hexagonal Ca-Ga compound CaGa2 in P63/mmc, hexagonal, (11-20) surface plane, slab thickness = 9.0 Å / PBE / DOS near EF (about ±0.2 eV) 0.684 states/eV per atom
zincblende magnesium selenide, (110) surface plane, slab thickness = 4.2 Å / GLLB-SC / theoretical minimum direct band gap 6.170 eV [experimental value: bulk MgSe (zincblende, F-43m): band gap = 4.0 eV]
HfZr4N5 in I4/m / PET-OMat-S (machine-learned potential) / atomic volume 12.0 Å³ per atom
rhombohedral Hf-Zr-W-Mo compound HfZrWMo3 in R3m, rhombohedral, Re substituting for Mo, substitution level 1/12 / PBEsol / substitution energy -0.46 eV
monoclinic Ge1 Si3 Ti1 V1 in C2, monoclinic, (100) surface plane, slab thickness = 8.3 Å / PBE+rVV10L (remark: doubtful: it includes the strain energy of another functional's geometry) / specific surface energy 2.01 J m⁻²
antiperovskite potassium auride oxide, N substituting for O, substitution level 1/7 / PBEsol / net magnetic moment of the simulation cell (spin only) 1 Bohr magnetons
cubic potassium in Im-3m, cubic, (110) surface plane, slab thickness = 11.1 Å / PBEsol / specific surface energy 0.11 J m⁻² [experimental value: K (bcc, Im-3m): mean surface energy = 0.149 J/m²]
rhombohedral magnesium cadmium telluride (MgCdTe2) in R3m, rhombohedral, (11-20) surface plane, slab thickness = 9.3 Å / PBE / VBM depth below vacuum 5.58 eV
Al2PAs in Pmn21 / PBEsol (remark: doubtful) / average electron effective mass 0.31 m_0
VGe3 in Pm-3n, neutral V vacancy, 32-atom cell, Ge-rich / PBE (remark: doubtful: it includes the strain energy of another functional's geometry) / formation energy 1.72 eV
β-silicon nitride in P63/m, hexagonal, (0001) surface plane, slab thickness = 5.8 Å / HSE06@PBE / theoretical energy band gap 3.72 eV [experimental value: bulk Si3N4 (amorphous): band gap = 5.0 eV (approximate value)]
VMoN2 in P63/mmc, (11-20) surface, 4.2 Å film / LDA / electron work function 4.24 eV
orthorhombic potassium tetrafluoroiodate in Fmmm, orthorhombic, Te substituting for I, substitution level 1/4 / r2SCAN / length of lattice vector a 8.762 angstrom / lattice constant b 8.940 angstrom / per-atom volume change ΔV/V0 -0.406 %
rhombohedral titanium chromium chloride (TiCrCl6) in R3, rhombohedral, freestanding sheet, 1-layer / rev-vdW-DF2 / net spin moment 0.50 μB/atom
monoclinic scandium indium nitride (Sc5InN6) in C2/m, monoclinic, (100) surface plane, slab thickness = 13.7 Å / PET-OMAD-S+D3(BJ) (machine-learned potential) / specific surface energy 1.99 J m⁻²
trigonal Se3 Te1 W2 in P3m1, trigonal, vanadium substituting for W (next to 3 Se and 3 Te), substitution level 1/8 / rev-vdW-DF2 (remark: doubtful: the moment doesn't fit the electron count, so bands are partly filled on this k-mesh) / net magnetic moment of the simulation cell (spin only) 0.629 Bohr magnetons / maximum local spin moment 0.268 Bohr magnetons
orthorhombic tungsten molybdenum oxide (WMoO6) in Amm2, orthorhombic, freestanding sheet, number of layers: 2 / r²SCAN+rVV10 (remark: doubtful: the smearing may have much effect on the result) / conduction band minimum below the vacuum level 8.99 eV
orthorhombic platinum palladium silicide (PtPdSi2) in Pmn21, orthorhombic, (010) surface plane, slab thickness = 5.5 Å / LDA / DOS near EF (about ±0.2 eV) 0.656 states/eV per atom
CuSe in P4/nmm / PBE / theoretical energy band gap 0.00 eV
hexagonal Zr-Ti compound ZrTi2 in P-6m2, hexagonal, (11-20) surface plane, slab thickness = 4.7 Å / SevenNet-l3i5 (machine-learned potential) / specific surface energy 1.13 J m⁻²
C11b niobium disilicide, (001) surface plane, slab thickness = 12.2 Å / PW91 / electron work function 4.26 eV [experimental value: NbSi2 (P6222): work function = 4.2 eV]
WMo3SeTe7 in P3m1, neutral Mo vacancy (site 1 of 3), 36-atom cell, from the pure elements / optB86b-vdW (remark: doubtful: it includes the strain energy of another functional's geometry) / formation energy 3.49 eV
hcp yttrium in P63/mmc, hexagonal, (10-11) surface plane, slab thickness = 5.4 Å / r2SCAN (remark: doubtful: it includes the strain energy of another functional's geometry) / specific surface energy 1.03 J m⁻²
rhombohedral arsenic / PET-OMAD-S (machine-learned potential) (remark: doubtful: it relaxed to a cell whose proportions differ from the given one's by over 8%) / atomic volume 20.7 Å³ per atom [experimental value: volume = 21.52 Å³/atom (299 K, diffraction)]